## Ti6Ge2Ta [P-62m]
r²SCAN-L results
volume: 17.1 Å³ per atom

## Nb2SeS [Cm], +1% biaxial strain in the (001) plane
PET-MAD-S 1.6 (machine-learned potential) results
volume: 17.0 Å³ per atom

## C28H15N5 [P-1], at 1.5 GPa
LDA results
volume: 8.8 Å³ per atom
lab value: C28H15N5 (P-1) at ambient pressure: volume = 10.91 Å³/atom (293 K, diffraction)

## InAl4N2As3 [I-4m2]
HSE06 results
volume: 17.6 Å³ per atom

## A-site-ordered perovskite YV4Cu3O12
PET-OMat-S (machine-learned potential) results
volume: 10.2 Å³ per atom

## NiW [Pm-3m]
r²SCAN results
volume: 13.2 Å³ per atom

## potassium tantalum niobium oxide K4Ta3NbO12 [Im-3m]
SevenNet-0 (machine-learned potential) results
volume: 13.2 Å³ per atom

## TiAu4 intermetallic [I4/m]
EAM (force field) results
volume: 17.4 Å³ per atom

## LaLuBi2 intermetallic [P4/mmm]
PBEsol results
volume: 32.2 Å³ per atom

## strontium magnesium selenide Sr2MgSe3 [P-3m1]
PBEsol results
volume: 26.4 Å³ per atom

## CuCd2GaS4 [I-42m], -1.5% uniaxial strain along [001]
PBEsol results
volume: 21.4 Å³ per atom

## L10 NbIr, +2% uniaxial strain along [001]
SCAN results
volume: 15.6 Å³ per atom
lab value: unstrained NbIr (P4/mmm): volume = 15.68 Å³/atom (diffraction)

## copper selenide Cu4Se3 [I4_1/amd]
MACE-MPA-0 (machine-learned potential) results
volume: 22.5 Å³ per atom

## lead tin magnesium telluride PbSn2Mg2Te5 [I4mm], +1% uniaxial strain along [110]
r²SCAN results
volume: 31.0 Å³ per atom

## niobium selenide Nb2Se [P4/nmm], -2% biaxial strain in the (001) plane
GFN1-xTB (tight binding) results
remark: doubtful: it relaxed to a cell whose proportions differ from the given one's by over 8%
volume: 17.0 Å³ per atom
lab value: unstrained Nb2Se (C2/m): volume = 18.51 Å³/atom (diffraction)

## calcium chromium phosphide Ca2CrP3 [P-1]
r²SCAN+rVV10 results
volume: 20.1 Å³ per atom

## molybdenum thallium oxide MoTlO4 [Cmmm]
MACE-MPA-0 (machine-learned potential) results
volume: 13.5 Å³ per atom

## LuAu2Sn intermetallic [Fm-3m]
PBEsol results
volume: 20.2 Å³ per atom

## Mo12Al3Ir intermetallic [Fm-3]
r²SCAN results
volume: 15.3 Å³ per atom

## Au8Zn2Ga intermetallic [C2/m]
PBEsol results
volume: 16.3 Å³ per atom

## Zr4HfAlN6 [C2/m], -0.5% biaxial strain in the (001) plane
PBEsol results
volume: 12.5 Å³ per atom

## UPt5Al2 intermetallic [I4/mmm]
PBEsol results
volume: 15.8 Å³ per atom

## niobium cobalt nickel silicide Nb2CoNiSi4 [Pm]
HSE06 results
volume: 13.0 Å³ per atom

## calcium nickel nitride Ca2NiN2 [C2/m], -0.5% uniaxial strain along [010]
PBEsol results
volume: 14.6 Å³ per atom
lab value: unstrained Ca2NiN2 (I4/mmm): volume = 15.56 Å³/atom (297 K, diffraction)